With DFT-PBE, we obtain for rhombohedral Ca4PdO6 (space group R-3c, No. 167) (biaxially strained by -3.6% in the (0001) plane) an electron effective mass m* of 1.68 mₑ.
With DFT-PBEsol, we obtain for wurtzite magnesium telluride (biaxially strained by -2.4% in the (0001) plane) a strain perpendicular to the (0001) plane of 2.203 %.
With PET-OMAD-S (machine-learned potential), we obtain for rhombohedral Cs6OBr4 (space group R-3c, No. 167) (biaxially strained by +0.8% in the (0001) plane) an elastic strain energy of 0.351 meV/atom and an average in-plane stress (tensile positive) of 0.166 GPa.
With rigid-ion Morse (force field), we obtain for karrooite (magnesium dititanate) a volume of 11.7 A^3/atom. In the lab, it shows a volume of 11.37 Å³/atom (diffraction).
With DFT (r2SCAN), we obtain for orthorhombic RuCr2MoN4 (space group Pmm2, No. 25) (in the unit cell of NbCr2MoN4) a density of states within about 0.2 eV of the Fermi energy of 0.619 states/eV per atom.
Calculations on hexagonal tantalum phosphide (space group P-6m2, No. 187) with PET-MAD-S 1.6 (machine-learned potential) yield a volume of 15.7 A^3/atom.
Calculations on orthorhombic Pb3ZrHf2O9 (space group Cmmm, No. 65) with DFT (r2SCAN) yield a formation energy of -2.79 eV atom⁻¹.
With DFT-PBE, we obtain for SrTaP2Br (space group Ima2) (on the lattice of SrTaP2Cl) a density of states within about 0.2 eV of the Fermi energy of 0.199 states/eV per atom.